First-principles data

compound	symmetry	observed	method	incompressibility [GPa]
Ti2VPd	Fm-3m	-	DFT (r2SCAN)	137
Mg2Co5B4	Fmmm	-	DFT (r2SCAN)	182
Rh8W	I4/mmm	-	DFT (r2SCAN)	288
sinoite (Si2ON2)	-	-	r²SCAN+rVV10	126
wurtzite MgSe	P63mc	MgSe (Fm-3m): bulk modulus = 62.8 GPa (powder, energy-dispersive X-ray diffraction under pressure)	DFT (r2SCAN)	49
CoTa2B2	P4/mbm	-	DFT (r2SCAN)	278
Ta3ZrC4	R-3m	-	DFT (r2SCAN)	311
FeNbB	P-62m	-	DFT (r2SCAN)	238
alpha-MoSi2	I4/mmm	bulk modulus = 188.7 GPa (tetragonal, 298 K, about 95% dense, 5.966 g/cc)	DFT (r2SCAN)	220
Al2O3	Cmc21	Al2O3 (corundum, R-3c): bulk modulus = 251 GPa	DFT (r2SCAN)	93
CuSCN	P63mc	-	DFT (r2SCAN)	53
Fe2TiO5	Cmcm	-	r²SCAN+U	189